Calculated properties

formula & symmetry & case & method & remark & result & experimental value \\
\hline
Cu & Fm-3m & - & PET-OMat-S (machine-learned potential) & - & bulk modulus K 145 GPa & bulk modulus 137 GPa \\
NiTe & - & sheet & RPBE & - & work function 4.40 eV & - \\
In₃PAs₂ & P3m1 & +3% biaxial strain parallel to (0001) & GFN1-xTB (tight binding) & - & energy difference ΔE with respect to the unstrained lattice 13.72 meV/atom; mean in-plane stress (negative in compression) 2.638 GPa & - \\
ordered Ta₀.₅Nb₀.₅Si₀.₇₅Ge₀.₂₅ & Pm & - & GGA-PBEsol & - & ρ 9.213 g/cm^3; nearest-neighbor distance averaged over all atoms 2.647 Å; lattice parameter along the a axis 4.896 Å; lattice parameter b 3.243 Å; c 7.999 Å; angle between the a and c axes of the conventional cell 90.01 ° & - \\
SnSiO4 & Cmmm & -0.5% biaxial strain in the (001) plane & PET-MAD-S 1.6 (machine-learned potential) & - & frequency of the lowest Γ-point optical mode (negative values denote imaginary frequencies) 151.1 cm⁻¹ & - \\
LaFeCrO4 & R3m & - & PET-OMat-S (machine-learned potential) & - & frequency of the lowest Γ-point optical mode (negative values denote imaginary frequencies) 93.59 cm⁻¹ & - \\
TaNb3S4Se4 & P3m1 & +3.6% biaxial strain in the (0001) plane, other dimensions held & GFN1-xTB (tight binding) & doubtful: the average over energy may be far from the value at the Fermi level itself, and can even change the other way & electronic DOS in a window of about ±0.4 eV centered on the Fermi energy 0.968 states/eV per atom & - \\
Sr2Hg2CTe & P-6 & at 0.5 GPa & GGA-PBE & - & lattice parameter along the a axis 7.971 Å; c 8.820 Å; ρ 7.350 g/cm^3; nearest-neighbor distance averaged over all atoms 2.894 Å; minimum first-shell distance around Te 3.189 Å; longest center-to-vertex distance in the Te coordination polyhedron 3.493 Å & - \\
ordered AlP₀.₅As₀.₅ & P3m1 & -4.5% equibiaxial strain in (11-20), other strain components zero & GGA-PBEsol & - & computed direct band gap 1.693 eV & - \\
CoZnO2 & R-3m & - & GGA-PBEsol & - & net magnetic moment μ 0.75 μB/atom & - \\
ordered Mg₀.₅Zn₀.₅O & Cm & - & GGA-PBEsol & - & electron effective mass 0.27 m_e & - \\
boron arsenide (BAs) & P6₃/mmc & - & rev-vdW-DF2 & - & lattice parameter along the a axis 3.389 Å; c 7.324 Å; ρ 3.909 g/cm^3; nearest-neighbor distance averaged over all atoms 1.957 Å; minimum first-shell distance around B 1.957 Å; longest center-to-vertex distance in the B coordination polyhedron 1.957 Å & BAs (zincblende, F-43m): density 5.22 g/cm³ (300 K) \\
BAlP2 & P3m1 & - & GGA-PBEsol & - & computed direct band gap 1.216 eV & - \\
ScB₄As₅ & R3m & - & GFN1-xTB (tight binding) & - & volume per atom 13.4 Å³ per atom & - \\
Ge3Sb2S3Te3 & Cm & -0.75% biaxial strain in the (100) plane & GGA-PBEsol & - & volume per atom 25.6 Å³ per atom & - \\
rock salt gallium phosphide & - & - & PET-OMat-S (machine-learned potential) & - & bulk modulus K 93 GPa & GaP (F-43m): bulk modulus 88.7 GPa \\